| formula | symmetry | case | lab value | functional | remark | result |
|---|---|---|---|---|---|---|
| SnGe₄S₂Se₃ | R3m, #160 | - | - | HSE06 | - | heat of formation -0.20 eV atom⁻¹ |
| InB₅P₄As₂ | P3m1, #156 | - | - | GFN1-xTB (tight binding) | without LO-TO splitting | highest-frequency Γ mode without LO–TO splitting 779 cm⁻¹ |
| Al₂In₃Sb₅ | Cm, #8 | - | - | PBEsol | - | heat of formation -0.09 eV atom⁻¹ |
| Ta7Ir | I4/mmm | - | - | PBEsol | - | calculated bandgap 0.00 eV |
| TaRh | P4/mmm | - | - | LDA | - | heat of formation -0.49 eV atom⁻¹ |
| AlBN₂ | Pmn2₁, #31 | pressurized to 4 GPa | - | HSE06+BSE | - | 589 nm refractive index with excitonic contributions included 2.216 |
| GaIn₄As₃Sb₂ | R3m, #160 | pressurized to 6 GPa | - | r2SCAN | - | calculated bandgap 0.00 eV |
| Co2AlSi2 | P-3m1 | +3% biaxial strain in the (0001) plane, other dimensions held | - | PET-OMat-S (machine-learned potential) | - | lowest zone-center optical phonon frequency (negative if imaginary) 177.3 cm⁻¹ |
| ZnBeS₂ | P4̄m2, #115 | - | - | PBEsol | without LO-TO splitting | highest-frequency Γ mode without LO–TO splitting 568 cm⁻¹ |
| AlScN₂ | R3̄m, #166 | pressurized to 7.5 GPa | - | GAM | - | lowest zone-center optical phonon frequency (negative if imaginary) 199.8 cm⁻¹ |
| GaSeI | P2₁/m, #11 | - | - | HSE06+D3 | - | calculated lowest direct bandgap 1.890 eV |
| Ru₂YGeSi | I4mm, #107 | (001)-plane biaxial strain: +1% | - | PBEsol+DMFT | - | largest paramagnetic-state d-shell local moment at long times 0.055 Bohr magnetons; largest instantaneous d-shell magnetic moment 1.436 Bohr magnetons; m*/m_band 1.081 |
| MoLuO₄Cl | P1̄, #2 | (001)-plane biaxial strain: +2% | - | r2SCAN | - | volume per atom 17.1 A^3/atom |
| MgPbSSe | C2/m, #12 | - | - | PBEsol | without LO-TO splitting | highest-frequency Γ mode without LO–TO splitting 313 cm⁻¹ |
| TaZrCN | P63mc | on the lattice of TaNbCN | - | PBEsol | - | bulk resistivity at room temperature 21.1 μΩ·cm |
| L21 AlFe₂Ta | - | pressurized to 4 GPa | - | PBEsol | without LO-TO splitting | highest-frequency Γ mode without LO–TO splitting 355 cm⁻¹ |
| TaScMg | P3m1, #156 | - | - | HSE12 | - | volume per atom 21.1 A^3/atom |
| Al₈Ni₃Co | Pm3̄m, #221 | - | - | HSE06 | - | bulk modulus B 122 GPa |
| BaPb3-type Al₃Y | - | - | - | HSE06 | - | electronic density of states near the Fermi level (within about 0.4 eV) 0.289 states/eV per atom |
| GeSi₃O₈ | Cmmm, #65 | - | - | r2SCAN | without LO-TO splitting | highest-frequency Γ mode without LO–TO splitting 933 cm⁻¹ |
| Ta2WRu | Fm-3m | - | - | HSE06 | doubtful | electronic density of states near the Fermi level (within about 0.2 eV) 0.167 states/eV per atom; average band velocity magnitude at EF 5.617 10⁵ m/s |
| Sc₂Ca₃O₇ | I4/mmm, #139 | - | - | r2SCAN+rVV10 | - | heat of formation -2.98 eV atom⁻¹ |
| RhNiF₆ | R3̄, #148 | (0001)-plane biaxial strain: +2.4% | - | MS0 | - | largest local spin magnetic moment μ_spin 1.793 Bohr magnetons |
| Sc₃C₂ | P3̄m1, #164 | - | - | HSE06 | - | electronic density of states near the Fermi level (within about 0.2 eV) 0.239 states/eV per atom |
| rock-salt SrO | Fm-3m | - | volume = 17.18 Å³/atom (diffraction) | r2SCAN | - | volume per atom 17.3 A^3/atom |
| Co₂RuScC | P4/mmm, #123 | +2% (001) biaxial strain, out-of-plane dimension fixed | - | HSE06 | - | electronic density of states near the Fermi level (within about 0.2 eV) 0.288 states/eV per atom; spin polarization near the Fermi level 32.09 %; largest local spin magnetic moment μ_spin 1.815 Bohr magnetons |
| TlRhF6 | R-3 | - | - | r2SCAN+SOC | - | heat of formation -1.88 eV atom⁻¹ |
| KCoTe2 | R3m | - | - | r2SCAN+rVV10 | - | heat of formation -0.49 eV atom⁻¹ |
| MoN₂ | P6̄m2, #187 | (0001)-plane biaxial strain: -2% | - | B1WC | - | calculated bandgap 1.84 eV |
| InGaAlVAs4 | Pm | - | - | HSE06 | - | volume per atom 24.5 A^3/atom |
| 1T-SnSe₂ | - | - | - | r2SCAN+D3(BJ) | - | median photon energy hν for optical transitions 4.515 eV |
| Mn₄Mg₄SiGe₃ | I4mm, #107 | - | - | r2SCAN | - | volume per atom 17.3 A^3/atom |